Computed values

LDA predicts that the (010) surface plane of AlZnTi3 (Cmcm) (10.3 Å thin film) has a density of states within about 0.2 eV of the Fermi level of 1.610 states/eV per atom.
r²SCAN predicts that Mg4Rh7As6 (Im-3m) has a lattice constant a of 8.085 Å. When it is measured, a = 8.066 Å (X-ray diffraction).